Simulation summary

cubic perovskite SnHfO$_{3}$, P = 3 GPa by WC → calculated energy gap 1.7 eV
Ti$_{2}$HgO$_{2}$ [P4mm] by DFT (LDA) (remark: doubtful: it relaxed to a cell whose proportions differ from the given one's by over 8%) → calculated energy gap 0.0 eV
Mn$_{2}$RuCo [Pmmm], using the Mn$_{2}$FeCo cell parameters by DFT (LDA) → calculated energy gap 0.0 eV
ordered Ge$_{0.5}$Si$_{0.5}$O$_{2}$ [Cmmm] by GW (G₀W₀@LDA) → calculated energy gap 5.5 eV
Sb2PCl [P3m1], at 6 GPa by LAK → calculated energy gap 0.0 eV
PbSe (lead monoselenide), atomically thin sheet by DFT-HSE06 → calculated energy gap 1.7 eV
vacancy-ordered double perovskite Cs2SnCl6 [Fm-3m], +0.75% biaxial strain in the (001) plane by GLLB-SC → calculated energy gap 5.1 eV; vs lab value: unstrained Cs2SnCl6 (cubic vacancy-ordered perovskite, Fm-3m): optical gap = 4.4 eV (powder, optical absorption)
BO$_{2}$N [Pmm2] by GW (G₀W₀@PBE) → calculated energy gap 3.2 eV
Ta$_{3}$Co$_{3}$Ge$_{2}$Si [P$\bar{6}$] by DFT-PBE → calculated energy gap 0.0 eV
anatase-type tin(IV) oxide by HSEsol → calculated energy gap 3.1 eV; vs lab value: SnO2 (phase not stated): band gap = 3.5 eV (before swift heavy ion irradiation)
KLaTe$_{2}$ [R$\bar{3}$m] by HSE06@PBE → calculated energy gap 2.2 eV
MoN [P-62m], on the lattice of TaN by DFT (LDA) → calculated energy gap 0.0 eV; vs lab value: unstrained MoN (P63mc): band gap = 0 eV (a metal, no gap)